DFT results

B3LYP run on rock-salt RbBr (space group Fm-3m) finished: theoretical smallest direct band-gap energy E_g,dir = 5.56 eV [experiment: band gap = 7.2 eV]
DFT-HSE06 run on Li2In2GeS6 (space group Cc) finished: theoretical smallest direct band-gap energy E_g,dir = 3.19 eV [experiment: band gap = 3.45 eV]
DFT-PBEsol run on Ba8Sn4S15 (space group Pca21) finished: theoretical smallest direct band-gap energy E_g,dir = 1.94 eV [experiment: band gap = 2.31 eV (orthorhombic)]
DD-r2SCANH run on carbon (space group Fd-3m), at the r2SCAN geometry finished: theoretical smallest direct band-gap energy E_g,dir = 7.24 eV [experiment: smallest direct gap = 7.2 eV (diamond, 298 K)]